* C3 N1 Sc8 (R-3m), neutral interstitial H atom (H_i), 48-atom supercell: GAM density of electronic states g(E) within roughly 0.4 eV on either side of the Fermi level 0.603 states/eV per atom
* Ta-Mo compound Ta5Mo3 (C2/m), Ta-site Nb (NbTa) (site 3 of 3), on 1 of 15 sublattice sites: r²SCAN+SOC density of electronic states g(E) within roughly 0.4 eV on either side of the Fermi level 0.783 states/eV per atom
* Cu2 S3 Si1 (Cm), S-site Cl (ClS) (next to 3 Cu and 1 Si), on 1 of 18 sublattice sites: r²SCAN a-axis lattice constant 6.364 angstrom, cell parameter along the b axis 10.92 angstrom, unit-cell edge length c 6.135 angstrom, mean dopant–neighbour distance over the 4 closest atoms 2.625 angstrom, volume change per atom 1.786 %
* WTi2VC4 (tungsten titanium vanadium carbide) (R3m): GGA-PBEsol computed band gap 0.00 eV
* Pt-Al compound Pt5Al (C2/m), (100) surface plane, 17.2 Å slab: BEEF-vdW work function Φ 5.54 eV
* Au-In-Bi compound Au4InBi (Cmcm): HSE (remark: doubtful: it relaxed to a cell whose proportions differ from the given one's by over 8%) density of electronic states g(E) within roughly 0.4 eV on either side of the Fermi level 0.285 states/eV per atom
* α-tantalum metal, (311) surface plane, 3.5 Å slab: HSE12s work function Φ 3.98 eV; vs experiment: Ta (Im-3m): work function 4.2 eV (average value)
* Sb1 Sc2 Te1 (P6_3/mmc): GGA-PBEsol B_0 72 GPa
* ordered Cs0.5Rb0.5S (Imm2), neutral vacancy on the Cs sublattice (VCs), 32-atom supercell: r²SCAN+rVV10 (remark: doubtful: the moment doesn't fit the electron count, so bands are partly filled on this k-mesh) computed largest energy gap near the Fermi level 2.007 eV, computed energy gap between occupied and unoccupied states 0.000 eV
* Ta-Mo compound Ta3Mo (P-1): HSE density of electronic states g(E) within roughly 0.4 eV on either side of the Fermi level 0.839 states/eV per atom
* Ba2HfSe4 (barium hafnium selenide) (P2_1/m), neutral vacancy on the Se sublattice (VSe) (site 1 of 3), 28-atom simulation cell, with respect to the elemental phases: HSE (remark: doubtful: it includes the strain energy of another functional's geometry) formation energy 4.67 eV
* Mo3WOs2Te8 (P1): r²SCAN electron effective mass 0.75 mₑ
* Ge2 O6 Zr1 (C2/c), Zr-site La (LaZr), on 1 of 4 sublattice sites: r²SCAN energy of substitution 3.32 eV
* Ge3 Si7 Sn2 (Pm), neutral Si on the Sn site (SiSn) (next to 4 Si), 24-atom supercell: HSE computed largest energy gap near the Fermi level 0.940 eV, computed energy gap between occupied and unoccupied states 0.940 eV
* Hf2Zr2GaSi (hafnium zirconium gallium silicide) (C2): r²SCAN calculated density 9.047 g/cc, mean nearest-neighbour (NN) spacing 2.773 angstrom, a-axis lattice constant 8.495 angstrom, cell parameter along the b axis 6.647 angstrom, unit-cell edge length c 5.295 angstrom, lattice angle β of the conventional cell 128.5 deg
* CsScCdCl6 (P312): PET-OMat-S (machine-learned potential) average volume per atom 34.6 Å3/atom
* As1 Pt1 Sb1 (P2_1/c): HISS density of electronic states g(E) within roughly 0.4 eV on either side of the Fermi level 0.101 states/eV per atom
* NbS (niobium monosulfide) (P-6m2): LDA+SOC density of electronic states g(E) within roughly 0.4 eV on either side of the Fermi level 0.581 states/eV per atom
* B19 MoRh (Pmma), (100) surface plane, 8.8 Å slab: PET-OMat-S (machine-learned potential) surface energy σ 2.20 J/m^2
* Mo-Rh-Pt compound MoRhPt (I4mm): LDA density of electronic states g(E) within roughly 0.2 eV on either side of the Fermi level 0.797 states/eV per atom, mean magnitude of the group velocity on the Fermi surface 4.923 10⁵ m/s
* tetragonal calcium titanium oxide (I4/mcm): r²SCAN average volume per atom 11.2 Å3/atom; vs experiment: volume 11.76 Å³/atom (298 K, diffraction)
* Y-Pd-Cu-Ga compound Y2Pd3CuGa4 (P-4m2): r²SCAN density of electronic states g(E) within roughly 0.4 eV on either side of the Fermi level 0.524 states/eV per atom
* Ta2Nb2C3, (11-20) film, about 8 Å thick (on the ordered crystal's own axes): GGA-PBEsol density of electronic states g(E) within roughly 0.2 eV on either side of the Fermi level 0.593 states/eV per atom
* La-Pd-Al compound LaPd2Al3 (P6/mmm), Al-site In (InAl), In doping level: 16.7%: HSE density of electronic states g(E) within roughly 0.4 eV on either side of the Fermi level 0.334 states/eV per atom